DFT results

crystal & symmetry & case & functional & remark & result & experimental value \\
\hline
CoO$_8$Cl$_2$ & R$\bar{3}$ & 2D slab, 1 layer & mBEEF & - & maximum spin magnetic moment on a single atom 2.700 Bohr magnetons & - \\
Ni8Sb & I4/mmm & (001) surface, 5.4 Å film & PBEsol & - & maximum spin magnetic moment on a single atom 0.503 Bohr magnetons & - \\
Rb$_2$LiCrI$_6$ (10$\bar{1}$0) & P$\bar{3}$m1 & 13.6 Å film & HISS & - & maximum spin magnetic moment on a single atom 3.336 Bohr magnetons & - \\
La$_2$FePdO$_6$ (11$\bar{2}$0) & R$\bar{3}$ & 11.3 Å film & HSE06 & not the ground state & maximum spin magnetic moment on a single atom 3.937 Bohr magnetons & - \\
Rb$_2$NaCrF$_6$ & Fm$\bar{3}$m & - & r2SCAN+rVV10 & - & maximum spin magnetic moment on a single atom 2.543 Bohr magnetons & - \\
K$_2$NaCrH$_6$ & Fm$\bar{3}$m & neutral Cr interstitial, 30-atom cell & HSE06 & - & maximum spin magnetic moment on a single atom 4.108 Bohr magnetons & - \\
monoclinic manganese metagermanate & - & - & TM & not the ground state & maximum spin magnetic moment on a single atom 4.496 Bohr magnetons & ordered moment = 4.29 μB (for Mn, 4 K, neutron powder diffraction) \\
PuOF & P4/nmm & - & r2SCAN+SOC & - & maximum spin magnetic moment on a single atom 4.815 Bohr magnetons; maximum absolute m$_{orb}$ over all atomic sites 1.272 Bohr magnetons & - \\
K$_3$FeO$_2$ & P4$_1$2$_1$2 & - & TASK & - & maximum spin magnetic moment on a single atom 3.001 Bohr magnetons & - \\
monoclinic indium vanadate & C2/m & Ge dopant on an O site (site 4 of 5), 1 in 16 & mBEEF & doubtful: differences from other cells or methods may come from unequal k-meshes, smearings or other settings & maximum spin magnetic moment on a single atom 1.051 Bohr magnetons & - \\
PbCuF$_4$ & C2/m & - & optPBE-vdW & - & maximum spin magnetic moment on a single atom 0.680 Bohr magnetons & - \\
MnPdPtO6 & P312 & - & LDA & - & maximum spin magnetic moment on a single atom 2.557 Bohr magnetons & - \\
Ni2SiO4 & Fd-3m & - & HLE16 & - & maximum spin magnetic moment on a single atom 1.486 Bohr magnetons & Ni2SiO4 (Pnma): ordered moment = 2.08 μB (for Ni, the larger of two sites' moments, at 2 K, by neutron diffraction, on a powder) \\
NaMoTl2F6 & Fm-3m & - & r2SCAN & - & maximum spin magnetic moment on a single atom 2.555 Bohr magnetons & - \\
BaMnPtO$_6$ & P312 & - & PBEsol & doubtful: the moment doesn't fit the electron count, so bands are partly filled on this k-mesh & maximum spin magnetic moment on a single atom 1.701 Bohr magnetons & - \\
CoPbO6At & P312 & (11-20) surface, 7.8 Å film & HSE06 & - & maximum spin magnetic moment on a single atom 0.999 Bohr magnetons & - \\
EuF$_3$ (europium(III) fluoride) & Pnma & - & r2SCAN & - & maximum spin magnetic moment on a single atom 5.964 Bohr magnetons & - \\
wolframite-type nickel molybdate & - & - & PBEsol & not the ground state & maximum spin magnetic moment on a single atom 1.476 Bohr magnetons & NiMoO4 (C2/m): ordered moment = 1.45 μB (for Ni, 1.5 K, neutron powder diffraction) \\
BaMoF$_6$ & - & film with its surfaces parallel to the (11$\bar{2}$0) planes, about 11 Å thick (on the ordered crystal's own axes), with H for the outermost F & PBEsol & - & maximum spin magnetic moment on a single atom 1.306 Bohr magnetons & - \\
HNiOCl & R3m & - & r2SCAN & - & maximum spin magnetic moment on a single atom 1.655 Bohr magnetons & - \\
PuO2 & Fm-3m & - & r2SCAN-L & - & maximum spin magnetic moment on a single atom 4.131 Bohr magnetons & - \\
MoPO4 & Cmcm & - & r2SCAN & not the ground state & maximum spin magnetic moment on a single atom 1.988 Bohr magnetons & - \\
AuCoO$_2$ (11$\bar{2}$0) & R$\bar{3}$m & 10.0 Å film & HSE06 & - & maximum spin magnetic moment on a single atom 2.904 Bohr magnetons & - \\
Ca$_2$VO$_4$ (010) & Pbam & 9.2 Å film & r2SCAN+D3(BJ)-ATM & - & maximum spin magnetic moment on a single atom 0.851 Bohr magnetons & - \\
AgCo$_2$NiF$_8$ & - & film with its surfaces parallel to the (010) planes, about 10 Å thick (on the ordered crystal's own axes) & r2SCAN & not the ground state & maximum spin magnetic moment on a single atom 2.934 Bohr magnetons & - \\
Rb$_2$FeF$_5$ & P4/mmm & - & LDA+U & not the ground state & maximum spin magnetic moment on a single atom 4.216 Bohr magnetons & Rb2FeF5 (Pnma): ordered moment = 3.5 μB (for Fe, 0 K, neutron diffraction) \\
Br$_2$Cs$_2$F$_2$I$_2$Ru & Fmmm & - & HSE06 & - & maximum spin magnetic moment on a single atom 1.725 Bohr magnetons & - \\
Rb2NaMnO4 & P21/m & (010) surface, 11.9 Å film & r2SCAN+rVV10 & - & maximum spin magnetic moment on a single atom 1.533 Bohr magnetons & - \\
NaPrS$_2$ & Fddd & - & PBEsol & - & maximum spin magnetic moment on a single atom 1.913 Bohr magnetons & - \\
Fr2Na3Br5 & C2/m & neutral O interstitial, 30-atom cell & OFR2 & doubtful: differences from other cells or methods may come from unequal k-meshes, smearings or other settings & maximum spin magnetic moment on a single atom 1.237 Bohr magnetons & - \\
Ca$_3$MnN$_3$ & Cmcm & - & PBEsol & - & maximum spin magnetic moment on a single atom 1.363 Bohr magnetons & - \\
hexagonal gadolinium oxysulfide & P$\bar{3}$m1 & - & r2SCAN+rVV10 & - & maximum spin magnetic moment on a single atom 6.754 Bohr magnetons & ordered moment = 6.78 μB (powder, for Gd, 1.8 K, magnetisation plateau above 12 T) \\